DFT results

We ran HSE06 on orthorhombic LaGaO3 in Pnma and found that its calculated least direct gap is 5.56 eV, its calculated band gap with spin-orbit coupling is 5.45 eV, its density is 7.23 g/cm³ and its energy above competing phases is 14 meV/atom. Experiment gives it a band gap of 4.4 eV (orthorhombic perovskite), a band gap of 4.4 eV and a density of 7.208 g/cm³ (perovskite, from unit-cell volume).